B20 MnSi [P213, #198] by DFT (r2SCAN) -> compression modulus 189 GPa; vs experimental value: bulk modulus = 167 GPa (X-ray diffraction in a diamond anvil cell)
HfO5Te [P21/c, #14] by DFT (r2SCAN) -> compression modulus 131 GPa
Ag2O6TeZn2 [C2/m, #12] by DFT (r2SCAN) -> compression modulus 77 GPa
IrNb [P4/mmm, #123] by r²SCAN+rVV10 -> compression modulus 283 GPa; vs experimental value: bulk modulus = 301 GPa (CuAu type)
CCoN2 [P63/mmc, #194] by DFT (r2SCAN) -> compression modulus 124 GPa
CaGa2Sb2 [R-3m, #166] by DFT (r2SCAN) -> compression modulus 48 GPa
In2O6SnZn [Ibca, #73] by r²SCAN+rVV10 -> compression modulus 175 GPa
O9Sc2Se3 [P63/m, #176] by r²SCAN+rVV10 -> compression modulus 26 GPa
Mg2Se4Sn [I-4, #82] by r²SCAN+rVV10 -> compression modulus 33 GPa
ZnC6O3NH14Cl [P-1, #2] by r²SCAN+rVV10 -> compression modulus 15 GPa
CsNa2F3 [Immm] by r²SCAN+rVV10 -> compression modulus 41 GPa
CaO2 [Pa-3, #205] by DFT (r2SCAN) -> compression modulus 101 GPa
AuHf16N16Sc7 [Fmmm, #69] by DFT (r2SCAN) -> compression modulus 169 GPa
Cd3Co2Tm4 [P2/m, #10] by DFT (r2SCAN) -> compression modulus 66 GPa
FeInO24P6Ti2Zn2 [R3, #146] by r²SCAN+U -> compression modulus 137 GPa
Au2Bi2Ca3 [Cmmm, #65] by r²SCAN+rVV10 -> compression modulus 52 GPa